DFT results

compound	space group	system	lab value	theory	remark	result
Mg3Pd2Ag3	P-62m	-	-	PBEsol	-	volume 16.8 Å³ per atom
AlBNP	P3m1	-	-	M06-2X	-	calculated band gap 4.32 eV
ordered CdS0.8Se0.2	R3m, #160	external pressure of 6 GPa	-	HSE06	-	volume 24.0 Å³ per atom
Ga4N2PAs	P3m1, #156	-	-	WC	-	calculated band gap 0.00 eV
Sc4CS3	I4/mmm	-	-	HSE06	-	formation energy -1.75 eV per atom
Al3AsSb2	P-4m2	-	-	optB88-vdW	doubtful: it includes the strain energy of another functional's geometry	formation energy -0.32 eV per atom
CaSbN	P2_1/m, #11	-	-	PBEsol	-	volume 20.1 Å³ per atom
Ag2ZnTiS4	I-4, #82	-	-	AM05	-	calculated band gap 0.94 eV
SiGe	Amm2	-	Si0.5Ge0.5 (diamond-type random alloy, Fd-3m): highest zone-centre phonon 490 cm⁻¹ (film, 300 K, Raman scattering)	PBEsol	without LO-TO splitting	highest zone-center phonon frequency 469 cm⁻¹
Ta2NbSb	P4_2/mmc, #131	-	-	PBEsol	-	lowest optical phonon at the zone centre (negative if imaginary) 91.49 cm⁻¹; resistivity from phonons at 300 K (in the basal plane) 54.25 μΩ cm; resistivity from phonons at 300 K (along c) 47.74 μΩ cm; electron-phonon coupling constant λ 0.294; electrons' mean free path at 300 K 6.421 nm
CaNiAlSi2	I-4m2, #119	-	-	PBEsol	-	calculated band gap 0.00 eV
Mg2Pd3Sb	P-3m1, #164	-	-	PBEsol	-	calculated band gap 0.00 eV